DFT results

Task: estimate the r2SCAN meta-GGA result for Li (#194).
Answer: theoretical band gap 0.00 eV
In the lab, Li (bcc, Im-3m) shows a band gap of 0 eV (a metal, no gap).

Q: What does HSE06 hybrid DFT give for Cd3O2Cl2 (#14)?
A: The theoretical least direct gap is 2.84 eV.

Task: estimate the HSE06 hybrid DFT result for RbNa3PbO3 (P21).
Answer: theoretical least direct gap 3.24 eV

Q: What does r2SCAN meta-GGA give for BaPt5Pb3 intermetallic (#63)?
A: The net magnetic moment is 0.00 μB/atom.

Q: What does an optimally tuned hybrid with spin-orbit coupling give for rhombohedral LaGaO3 (R-3c)?
A: The theoretical band gap is 6.02 eV.
As measured, LaGaO3 (Pnma) has a band gap of 4.4 eV.

Task: estimate the optB86b-vdW result for Tm(OH)3 (#1) (remark: 4f moments left out).
Answer: net magnetic moment 0.00 μB/atom

Task: estimate the r2SCAN meta-GGA result for RbBi3O4I2 (#38).
Answer: net magnetic moment 0.00 μB/atom

Q: What does r2SCAN+U give for barium manganese technetium oxide (Ba2MnTcO6) (#164)?
A: The largest atomic moment is 2.58 μB, the magnetisation is 0.00 T and the lead of parallel spins over the best other order is -118 meV per magnetic atom.

Task: estimate the HSE06 hybrid DFT result for zircon-type ScAsO4 (I41/amd).
Answer: theoretical least direct gap 6.09 eV, density 4.42 g/cm³ and energy above competing phases -114 meV/atom

Task: estimate the HSE06 hybrid DFT result for lithium gold chloride (Li2AuCl3) (#21).
Answer: formation energy -1.38 eV/atom

Task: estimate the r2SCAN meta-GGA result for barium iron oxide (Ba4Fe4O11) (#65).
Answer: largest atomic moment 3.76 μB, magnetisation 0.00 T and lead of parallel spins over the best other order -161 meV per magnetic atom

Q: What does r2SCAN+U give for potassium chromium titanium oxide (KCrTi2O6) (#10)?
A: The volume is 13.6 Å³/atom.

Q: What does r2SCAN+D4 give for P4S3Cl2 (#11)?
A: The net magnetic moment is 0.00 μB/atom.

Task: estimate the HSE06 hybrid DFT result for silver sulfide (Ag2S) (#63).
Answer: theoretical least direct gap 2.17 eV
In the lab, Ag2S (α, acanthite, P21/c) shows a band gap of 0.9 eV (300 K, direct).

Task: estimate the vdW-DF3-opt2 result for HoPt4Au2Hg intermetallic (#139).
Answer: formation energy -0.47 eV/atom

Task: estimate the r2SCAN meta-GGA result for Au2In2Bi (P63/mmc).
Answer: formation energy -0.20 eV/atom

Task: estimate the r2SCAN meta-GGA result for YCo2 intermetallic (#191).
Answer: net magnetic moment 0.00 μB/atom
Experiment gives YCo2 (amorphous) a saturation moment per atom of 1.07 μB (approximate, moment per Co atom).

Q: What does DFT (PBE) give for potassium iron chloride (K2FeCl6) (#225)?
A: The density is 2.40 g/cm³ and the cohesive energy is 2.96 eV/atom.

Task: estimate the r2SCAN+U+rVV10 result for cesium vanadium bromide (Cs3V2Br9) (#194).
Answer: spin polarisation of a current along its best direction 0.0 %, largest altermagnetic splitting 0.00 eV, mean altermagnetic splitting 0.000 eV and lead of the best altermagnetic order over the best other -0.8 meV per magnetic atom

Task: estimate the r2SCAN meta-GGA result for Y3SbTe2Cl2 (#65).
Answer: electronic permittivity by r2SCAN 7.17

Q: What does HSE06 hybrid DFT give for Zn2NI (Pnma)?
A: The theoretical least direct gap is 2.90 eV, the density is 5.62 g/cm³ and the energy above competing phases is -22 meV/atom.

Q: What does r2SCAN+rVV10 give for cesium lithium vanadium oxide (Cs2LiVO4) (#36)?
A: The shear modulus is 12 GPa and the Young's modulus is 34 GPa.

Q: What does QSGW with the vertex give for magnesium titanium nitride (MgTiN2) (#166)?
A: The band gap by QSGW with the vertex is 1.49 eV and the least direct gap by QSGW with the vertex is 2.58 eV.

Task: estimate the r2SCAN+rVV10 result for BiB3S4Cl (#2).
Answer: density 4.05 g/cm³, energy above competing phases 58 meV/atom and cohesive energy 4.44 eV/atom

Q: What does r2SCAN meta-GGA give for lithium manganese copper phosphide (Li2Mn3CuP3) (#129)?
A: The theoretical band gap is 0.00 eV.

Q: What does DFT (PBE) give for zirconium oxide (ZrO2) (#87)?
A: The formation energy is -3.32 eV/atom.
Measurements on ZrO2 (phase not stated) find a formation enthalpy of -1090 kJ/mol (298 K).

Task: estimate the HSE06 hybrid DFT result for lead zirconium sulfide (PbZrS3) (#62).
Answer: theoretical band gap 2.02 eV

Task: estimate the r2SCAN meta-GGA result for Ca3La2Sb3As (#193).
Answer: volume 31.9 Å³/atom

Task: estimate the DFT (PBE) result for NbOCl2 (#12).
Answer: net magnetic moment 0.00 μB/atom

Q: What does r2SCAN+rVV10 give for Co3Fe2O5(OH)5 (#1)?
A: The largest atomic moment is 3.83 μB, the magnetisation is 0.00 T and the lead of parallel spins over the best other order is -22 meV per magnetic atom.

Task: estimate the r2SCAN meta-GGA result for Ca3Ru2Tc2O12 (P1).
Answer: density 5.31 g/cm³, energy above competing phases 42 meV/atom and cohesive energy 5.49 eV/atom

Task: estimate the DFT (PBE) result for bismuth vanadium oxide (BiVO4) (#13).
Answer: theoretical least direct gap 1.58 eV